DFT results

1. CsKPbF<sub>6</sub> [P3m1]: PBEsol (remark: doubtful) hole effective mass m<sub>h</sub>* harmonically averaged over directions 6.014 mₑ
2. ZrF<sub>4</sub> (zirconium tetrafluoride) [Fdd2]: r²SCAN (remark: without LO-TO splitting) highest phonon wavenumber at q = 0 (without LO–TO splitting) 660 cm-1
3. La2PtGa [P4/mmm]: WC calculated band gap E<sub>g</sub> 0.00 eV
4. TaSnS<sub>3</sub>Se [P3m1]: LDA volume 20.2 Å³/atom
5. FeLa<sub>2</sub>TiO<sub>6</sub> [P2<sub>1</sub>/c]: PBEsol E<sub>form</sub> -2.96 eV/atom
6. Sr4AsP11 [P1], on the lattice of Ba4AsP11: PBEsol (remark: without LO-TO splitting) highest phonon wavenumber at q = 0 (without LO–TO splitting) 450 cm-1
7. rock-salt gallium arsenide: HSE06 (remark: without LO-TO splitting) highest phonon wavenumber at q = 0 (without LO–TO splitting) 108 cm-1 [expt.: GaAs (F-43m): highest zone-centre phonon 267.5 cm⁻¹ (zone-centre TO phonon)]
8. ZrIn<sub>2</sub>Ga [I4/mmm]: PBEsol (remark: without LO-TO splitting) highest phonon wavenumber at q = 0 (without LO–TO splitting) 192 cm-1